When Li2 Nb1 O6 Ta1 (space group P4/m) (at 4 GPa) is calculated with GGA-PBE, the cell volume per atom is 11.3 Å³/atom.
We ran GLLB-SC on thortveitite (Sc2Si2O7) (space group C2/m) and found that its hole effective mass (harmonic mean over directions) is 3.202 mₑ.
We ran GGA-PBEsol on Ge5 Si1 (space group Imm2) (+0.75% biaxial strain in the (001) plane) (remark: doubtful: the gap is so narrow that the bands may be inverted) and found that its hole effective mass (harmonic mean over directions) is 0.050 mₑ.
When C1 Li1 Ni3 (space group Pm-3m) (on the lattice of MgCNi3) is calculated with LDA, the calculated E_gap is 0.00 eV.
When Nb1 O4 Ta1 (space group Cm) is calculated with PBE+D3(BJ), the D_calc is 7.567 g cm⁻³, the mean NN distance is 2.028 Å, the a is 9.906 Å, the length of lattice vector b is 2.938 Å, the length of lattice vector c is 5.175 Å and the β angle of the conventional unit cell is 100.1 °.
When Ga2 In1 Sb3 (space group Imm2) is calculated with LDA (remark: doubtful), the D_calc is 5.780 g cm⁻³.
When WMoP2As2 (space group Cm) (+2% uniaxial strain along [001], other dimensions held) is calculated with vdW-DF-cx, the electronic density of states near the Fermi level (within about 0.2 eV) is 0.207 states/eV per atom, the strain energy is 5.384 meV per atom and the axial stress under uniaxial loading (tensile positive) is 5.130 GPa.
We ran PET-OMAD-S (machine-learned potential) on Nb3 O9 Pb2 Sn1 (space group P-3m1) (+1.6% biaxial strain in the (0001) plane) and found that its strain energy is 3.248 meV per atom and its ⟨σ∥⟩ (tension positive) is 2.487 GPa.
When SmCr2Fe4Sb6 (space group Cmcm) is calculated with GGA-PBE, the a is 8.907 Å, the length of lattice vector b is 19.14 Å and the length of lattice vector c is 5.606 Å.
When Au1 O7 Sb1 V2 (space group C2) (+3% biaxial strain in the (001) plane) is calculated with LDA+U, the calculated minimum direct band gap is 2.151 eV.
We ran HSEsol on C2 Si1 Ti1 (space group Cm) (-0.8% biaxial strain in the (001) plane) and found that its calculated minimum direct band gap is 1.685 eV.
We ran GGA-PBEsol on Co2 Fe1 Mn1 Ni4 (space group C2/m) (-1.2% uniaxial strain along [001]) and found that its electronic density of states near the Fermi level (within about 0.2 eV) is 1.057 states/eV per atom, its electron spin polarization in an energy window around EF is -13.04 %, its largest on-site spin moment is 2.759 μB, its strain energy is 1.315 meV per atom and its axial stress under uniaxial loading (tensile positive) is -3.525 GPa.
When Co6 Ge3 Si3 Zr1 (space group P-6m2) (+2.4% biaxial strain in the (0001) plane, other dimensions held) is calculated with GGA-PBEsol (remark: doubtful: the average over energy may be far from the value at the Fermi level itself, and can even change the other way), the electronic density of states near the Fermi level (within about 0.4 eV) is 0.726 states/eV per atom.
We ran LDA on PbGePBr (space group Pmn21) (+1% biaxial strain in the (010) plane) and found that its strain energy is 1.300 meV per atom and its ⟨σ∥⟩ (tension positive) is 0.861 GPa.
When HgZn2PSb (space group P4mm) is calculated with GGA-PBEsol, the electronic density of states near the Fermi level (within about 0.2 eV) is 0.361 states/eV per atom.
When Cu2 Ru4 Ta3 Ti3 (space group P-3m1) (+2.4% biaxial strain in the (0001) plane, other dimensions held) is calculated with r2SCAN+rVV10 (remark: doubtful: the average over energy may be far from the value at the Fermi level itself, and can even change the other way), the electronic density of states near the Fermi level (within about 0.4 eV) is 0.550 states/eV per atom.
We ran GFN1-xTB (tight binding) on Ge3Si (space group C2/m) (-3% biaxial strain in the (001) plane) and found that its calculated E_gap is 0.00 eV.
We ran r²SCAN on Ca2 Fe2 O7 Pb1 (space group Cmc2₁) and found that its magnetization M is 0.00 μ_B/atom.
We ran MACE-MPA-0 (machine-learned potential) on Cd1 Se5 Zn4 (space group I-4m2) (-3% uniaxial strain along [001], other dimensions held) and found that its strain energy is 5.143 meV per atom and its axial stress under uniaxial loading (tensile positive) is -2.226 GPa.
When a freestanding sheet of Cl6 Lu1 Y1 (+0.75% biaxial strain in its plane) is calculated with PET-OMat-S (machine-learned potential), the lowest zone-centre optic mode frequency (negative when imaginary) is 55.40 cm-1.
When Bi1 O2 Sc1 Se1 (space group I4mm) is calculated with MACE-MPA-0+D3(BJ) (machine-learned potential), the second-order elastic constant C44 is 0.91 GPa and the Voigt-Reuss-Hill Poisson ratio ν_VRH is 0.380.
When CrSi4NbN6 (space group P-3m1) is calculated with LAK, the magnetization M is 0.38 μ_B/atom.
Experimentally, In0.5Al0.5P (zincblende random alloy, F-43m) has a smallest direct gap of 2.6 eV (film, low-temperature optical absorption). We ran HSE on InAlP2 (space group P-4m2) (+1% uniaxial strain along [001]) and found that its calculated E_gap is 2.27 eV.
Experimentally, GeS (alpha-SnS type, Pnma) has a bulk modulus of 40.7 GPa. We ran rev-vdW-DF2 on rock-salt GeS and found that its bulk modulus K is 66 GPa.
When Ge1 O8 Si1 Sn2 (space group Immm) is calculated with MACE-MPA-0 (machine-learned potential), the lowest zone-centre optic mode frequency (negative when imaginary) is 103.1 cm-1.
When C (Fmmm) is measured, the highest zone-centre phonon is 1584 cm⁻¹ (nanostructure, Raman). When C (space group Fmmm) is calculated with optB88-vdW (remark: without LO-TO splitting), the top zone-centre optical mode is 1554 cm-1.
We ran LDA on C1 N1 Zr2 (space group R-3m) and found that its electronic density of states near the Fermi level (within about 0.4 eV) is 0.253 states/eV per atom.
We ran LDA on Ga2 La1 S6 Y1 (space group R32) (at 15 GPa) and found that its calculated minimum direct band gap is 0.627 eV.
When Hf1 O8 Ti2 Zr1 (space group Pm) is calculated with MACE-MPA-0 (machine-learned potential), the cell volume per atom is 19.4 Å³/atom.
When a freestanding sheet of I2 Te2 Th1 is calculated with BLYP, the electron affinity (EA) is 3.74 eV.
When SiGe5N8 (space group Cc) (-2.4% biaxial strain in the (001) plane, other dimensions held) is calculated with HSE, the calculated minimum direct band gap is 4.890 eV.
When rutile WO₂ is calculated with PW91, the electronic density of states near the Fermi level (within about 0.2 eV) is 0.269 states/eV per atom.